DFT results

r2SCAN+rVV10 run on tetragonal Be₂SrN₂(101) (I4/mcm), 8.9 Å slab finished: computed minimum direct energy gap = 2.145 eV
SevenNet-l3i5+D3(BJ) (machine-learned potential) run on Ga2Al2NP3 (P3m1) (remark: without LO-TO splitting) finished: top zone-centre optical mode = 510 1/cm
LDA run on cubic AlMn₄W (F-43m) finished: density of states within about 0.4 eV of the Fermi energy = 1.296 states/eV per atom, largest on-site spin moment = 0.000 μB
HSE06 run on monoclinic Ta₄CN(010) (C2/m), 7.7 Å slab (remark: doubtful: it includes the strain energy of another functional's geometry) finished: surface energy = 3.46 J/m^2
PBEsol run on SrReO3 (C2/m) finished: G_VRH = 40.60 GPa, Hill-averaged Young's modulus = 106.5 GPa, ν_H = 0.312, longitudinal sound speed in the polycrystalline material = 4.576 km s⁻¹, v_t (polycrystal) = 2.392 km s⁻¹
HSE06 run on chalcopyrite MgSiP₂ finished: atomic volume = 20.7 Å³/atom [measured: volume 20.65 Å³/atom (diffraction)]
PBEsol run on rhombohedral TlO₃Br (R3m) finished: effective mass of electrons = 0.66 m0
HSE06 run on monoclinic Cs₂GeBr₃Cl₂I (Cm) finished: effective mass of electrons = 0.50 m0
r2SCAN+rVV10 run on rhombohedral Cu₄ScP₂(11-20) (R-3m), 3.9 Å slab finished: density of states within about 0.2 eV of the Fermi energy = 0.475 states/eV per atom
HSE06 run on tetragonal Pd₅ScTe (P4/mmm) finished: density of states within about 0.4 eV of the Fermi energy = 0.274 states/eV per atom
HSE06 run on tetragonal La₄AsTe₃ (I4/mmm) finished: second-order elastic constant C33 = 145.1 GPa, second-order elastic constant C44 = 16.84 GPa, ν_H = 0.286
BLYP run on orthorhombic Cu₂AgI₂Br₂ (Cmm2) finished: density of states within about 0.4 eV of the Fermi energy = 0.794 states/eV per atom
PBEsol run on MgCd5S4Te2 (P3m1) finished: computed ε(lowest unoccupied) − ε(highest occupied) = 0.000 eV
MACE-MPA-0 (machine-learned potential) run on tetragonal Au₄Sr₅Ge (P4/mmm) finished: G_VRH = 16.95 GPa, Hill-averaged Young's modulus = 43.55 GPa, second-order elastic constant C11 = 54.65 GPa, second-order elastic constant C12 = 23.27 GPa, second-order elastic constant C13 = 22.09 GPa, second-order elastic constant C33 = 58.66 GPa
AM05 run on FeAuZn (P4/nmm), Ni substituting for Fe, 1 in 8 finished: density of states within about 0.4 eV of the Fermi energy = 0.582 states/eV per atom, DOS spin polarization near E_F = -33.58 %, total spin magnetic moment of the cell = 16.5 μB, largest on-site spin moment = 2.397 μB
LDA run on MnP-type VS(110), 8.3 Å slab finished: work function = 4.63 eV
SevenNet-l3i5 (machine-learned potential) run on tetragonal BiNi₂LaAs (P4/nmm) finished: atomic volume = 19.9 Å³/atom
B3LYP run on Ga3Al5P4As4 (R3m), neutral P vacancy (site 3 of 4), 48-atom cell finished: computed largest eigenvalue gap in the neighborhood of the Fermi level = 0.319 eV, computed ε(lowest unoccupied) − ε(highest occupied) = 0.000 eV
OFR2 run on hexagonal SnGa₂Au₂ (P6₃/mmc) finished: ΔH_f = -0.21 eV atom⁻¹
SG4 run on monoclinic ZnHgSe₂(010) (Cm), 10.3 Å slab finished: IP = 5.33 eV
rev-vdW-DF2 run on rhombohedral Ga₅Ba₆O (R-3c) (remark: doubtful: the average over energy may be far from the value at the Fermi level itself, and can even change the other way) finished: density of states within about 0.4 eV of the Fermi energy = 0.491 states/eV per atom
rev-vdW-DF2 run on WB (C2/c), Pb substituting for W, 1 in 14 (remark: doubtful: it includes the strain energy of another functional's geometry) finished: substitution energy E_sub = 7.04 eV
r2SCAN run on InAlGaAs2Sb (P1) finished: atomic volume = 26.6 Å³/atom
r2SCAN run on hexagonal SnTi₄SiN₂ (P-6m2), carbon-for-nitrogen substitution (CN), 1 out of 8 finished: a-axis lattice constant = 3.056 Å, c = 13.20 Å, ⟨d_NN⟩ (dopant site, 6-fold coordination) = 2.113 Å, relative change in volume per atom = 0.491 %
r2SCAN+SOC run on monoclinic Ca₂Sr₃Ba₄(010) (C2/m), 13.3 Å slab (remark: doubtful: it includes the strain energy of another functional's geometry) finished: surface energy = 0.37 J/m^2
r2SCAN+D3(BJ) run on NbLuSr₂O₆ double perovskite(010), 8.7 Å slab finished: computed bandgap = 3.28 eV
HSE06 run on tetragonal Cd₂GeSe₄(101) (I-42m), 5.2 Å slab finished: IP = 6.54 eV
r2SCAN+rVV10 run on cubic Li₂NaSb(110) (Fm-3m), 12.0 Å slab (remark: doubtful: it includes the strain energy of another functional's geometry) finished: surface energy = 0.65 J/m^2
HSE06 run on rhombohedral AgPdLaMg(11-20) (R3m), 7.0 Å slab finished: work function = 3.39 eV
PBEsol run on GaZr₄Si, (101) thin film, with a thickness of about 8 Å, orientation given in the ordered crystal's own axes finished: a-axis lattice constant = 6.584 Å, b lattice parameter = 8.473 Å, mean nearest-neighbor separation = 2.734 Å, height difference Δz between the highest and lowest atoms = 6.694 Å
PET-OMAD-S+D3(BJ) (machine-learned potential) run on Mg2ZnHgTe4 (Pm) finished: v_t (polycrystal) = 1.491 km s⁻¹, Θ_D (elastic) = 159.3 K
HISS run on Al₃ZnBa, (100) thin film, ca. 13 Å thick, outermost zinc exchanged for magnesium finished: computed bandgap = 0.00 eV